Calculated properties

PBE+D3(BJ) run on Ga2TeSe (P3m1), at 6 GPa (remark: doubtful: the gap is so narrow that the bands may be crossed or inverted) finished: theoretical min. direct gap = 0.449 eV [observed: GaTe0.5Se0.5 (alloy, monoclinic, C2/m): band gap 1.8 eV (nanostructure, photoluminescence)]